{"formula": "CrTi4NbN6", "sg": "P-3m1, #164", "case": "under uniaxial strain of +0.5% in the [0001] direction", "xc": "PET-OMat-S (machine-learned potential)", "average volume per atom [A^3/atom]": 10}
{"formula": "HfZrPdAl", "sg": "F-43m, #216", "xc": "PBE", "average volume per atom [A^3/atom]": 19}
{"formula": "ScAlO3", "sg": "C2/c, #15", "case": "P = 8 GPa", "xc": "r2SCAN", "average volume per atom [A^3/atom]": 9, "experiment": "ScAlO3 (Pnma) at ambient pressure: volume 9.30 Å³/atom (293 K, diffraction)"}
{"formula": "HfZr5N6", "sg": "C2/m, #12", "xc": "PBEsol", "average volume per atom [A^3/atom]": 12}